Simulation summary

[GGA-PBEsol] C₂TiV [R3̄m]: density of states N(E) averaged over approximately E_F ± 0.2 eV = 0.414 states/eV per atom, mean magnitude of the group velocity on the Fermi surface = 4.122 10⁵ m/s
[GGA-PBEsol] CaCd [R3̄m]: density of states N(E) averaged over approximately E_F ± 0.2 eV = 0.852 states/eV per atom
[TPSS] F₂HfMoO₄ [Pmmm], at 2 GPa: density of states N(E) averaged over approximately E_F ± 0.2 eV = 0.236 states/eV per atom
[GGA-PBE] C₂Fe₃ [I4/mmm], (001) in-plane biaxial strain of +1%: density of states N(E) averaged over approximately E_F ± 0.2 eV = 0.979 states/eV per atom, spin polarization near the Fermi level = -44.28 %, largest single-site spin moment (m_max) = 2.105 μ_B, direction-averaged in-plane stress σ_ip (positive for tension) = 4.515 GPa
[LDA] γ-nickel: density of states N(E) averaged over approximately E_F ± 0.2 eV = 1.702 states/eV per atom, mean magnitude of the group velocity on the Fermi surface = 2.810 10⁵ m/s, spin polarization near the Fermi level = -78.75 %, largest single-site spin moment (m_max) = 0.605 μ_B, G_Hill = 112.6 GPa, Young's modulus (Voigt–Reuss–Hill average) = 295.1 GPa; vs experiment: ordered moment = 0.62 μB (for Ni, neutron scattering), shear modulus = 76 GPa (typical value), Young's modulus = 199.5 GPa (fcc)
[GGA-PBEsol] BiO₃Ti [Pm3̄m]: density of states N(E) averaged over approximately E_F ± 0.2 eV = 0.451 states/eV per atom, G_Hill = 50.58 GPa, Young's modulus (Voigt–Reuss–Hill average) = 139.6 GPa, C11 = 311.7 GPa, C12 = 135.2 GPa, C44 = 34.23 GPa
[MS2] CoGeSi [F4̄3m]: density of states N(E) averaged over approximately E_F ± 0.2 eV = 0.392 states/eV per atom, mean magnitude of the group velocity on the Fermi surface = 7.015 10⁵ m/s
[GGA-PBEsol] Ag₃LaMn₂ [P6/mmm], lattice fixed to that of LaMn₂Ni₃: density of states N(E) averaged over approximately E_F ± 0.2 eV = 0.696 states/eV per atom, spin polarization near the Fermi level = -60.12 %, largest single-site spin moment (m_max) = 2.930 μ_B
[GFN1-xTB (tight binding)] Si5C3Ge2 [R3m]: density of states N(E) averaged over approximately E_F ± 0.2 eV = 0.188 states/eV per atom
[GGA-PBEsol] Ti2CSi [Pmmn], at 3 GPa: density of states N(E) averaged over approximately E_F ± 0.2 eV = 0.376 states/eV per atom
[PBEsol+SOC] B₄CdGe [Pmmm]: density of states N(E) averaged over approximately E_F ± 0.2 eV = 0.253 states/eV per atom
[LDA] Al₂Cu₃Ni₃ [R3̄m], lattice fixed to that of Ni₃Cu₃Sn₂: density of states N(E) averaged over approximately E_F ± 0.2 eV = 0.577 states/eV per atom
[rev-vdW-DF2] MoSeTe₃V [P3m1] (remark: doubtful): density of states N(E) averaged over approximately E_F ± 0.2 eV = 0.286 states/eV per atom, spin polarization near the Fermi level = -15.19 %
[GGA-PBE] Si₄Ti₃Zr [Pmmm], lattice fixed to that of NbTi₃Si₄: density of states N(E) averaged over approximately E_F ± 0.2 eV = 0.533 states/eV per atom
[GGA-PBE] HfOs [Pm-3m]: density of states N(E) averaged over approximately E_F ± 0.2 eV = 0.171 states/eV per atom
[GGA-PBE] AgBiNi₃ [P6̄m2], lattice fixed to that of Ni₃InBi: density of states N(E) averaged over approximately E_F ± 0.2 eV = 0.769 states/eV per atom